DFT results

[r2SCAN] Ti₅NbCo₆ [Immm]: cell volume per atom = 12.9 Å³/atom
[GAM] double perovskite Cs₂CuSbCl₆: cell volume per atom = 30.2 Å³/atom
[PET-OMat-S (machine-learned potential)] Mn3Pt2Fe3 [R-3m], at 4.5 GPa (remark: not the ground state): cell volume per atom = 13.0 Å³/atom
[PET-OMAD-S (machine-learned potential)] Pt₄In₃Sn [I4/mmm]: cell volume per atom = 17.7 Å³/atom
[optPBE-vdW] Ge4SnSe2Te3 [R-3m]: cell volume per atom = 27.0 Å³/atom
[mBEEF] Mn₂RhAuSb₂ [P-4m2]: cell volume per atom = 19.9 Å³/atom
[rSCAN] tin dioxide [Pbca]: cell volume per atom = 12.6 Å³/atom [measured: SnO2 (P42/mnm): volume = 11.92 Å³/atom (diffraction)]
[PET-OMat-S (machine-learned potential)] Fe3Sn [Pm-3n]: cell volume per atom = 14.0 Å³/atom [measured: Fe3Sn (P63/mmc): volume = 13.98 Å³/atom (diffraction)]
[r2SCAN] Cs₂CdSnTeSe₃ [Cmc2₁]: cell volume per atom = 35.8 Å³/atom
[r2SCAN] scheelite-type scandium vanadate [I4₁/a]: cell volume per atom = 10.5 Å³/atom [measured: ScVO4 (I41/amd): volume = 11.79 Å³/atom (296 K, diffraction)]
[PBEsol] Sc₃Co₄Zn [R-3m]: cell volume per atom = 13.6 Å³/atom
[PBEsol] InPbTe₂ [P4/mmm]: cell volume per atom = 31.3 Å³/atom
[HSE06] HfV₂WO₁₀ [P4]: cell volume per atom = 13.4 Å³/atom
[r2SCAN] La₂CoAuC [P4/mmm]: cell volume per atom = 20.9 Å³/atom
[mBEEF] RhNi3Al4 [P4/mmm]: cell volume per atom = 12.0 Å³/atom
[r2SCAN] SrCu2O2 [I41/amd]: cell volume per atom = 14.7 Å³/atom
[r2SCAN] TiWNiAl₅ [P2]: cell volume per atom = 14.5 Å³/atom
[MACE-MPA-0 (machine-learned potential)] ZrAgSi [I4/mmm]: cell volume per atom = 17.9 Å³/atom
[MACE-MPA-0 (machine-learned potential)] Mg₂TaN₃ [C2/c], -0.75% uniaxial strain along [010]: cell volume per atom = 12.4 Å³/atom
[SevenNet-0 (machine-learned potential)] HfTi₂Cr₂N₅ [R3m]: cell volume per atom = 9.9 Å³/atom
[LDA] VMnFeZn [F-43m] (remark: doubtful: the cell isn't fully relaxed): cell volume per atom = 11.2 Å³/atom
[HSE06] Li3AuS2 [R32]: cell volume per atom = 22.1 Å³/atom [measured: Li3AuS2 (Ibam): volume = 17.04 Å³/atom (153 K, diffraction)]
[r2SCAN+rVV10] C₁₀H₂₄N₂NiO₆ [C2], at 2 GPa: cell volume per atom = 7.5 Å³/atom [measured: C10H24N2NiO6 (C2) at ambient pressure: volume = 8.98 Å³/atom (293 K, diffraction)]
[r2SCAN] Si2CN4 [Aea2]: cell volume per atom = 13.2 Å³/atom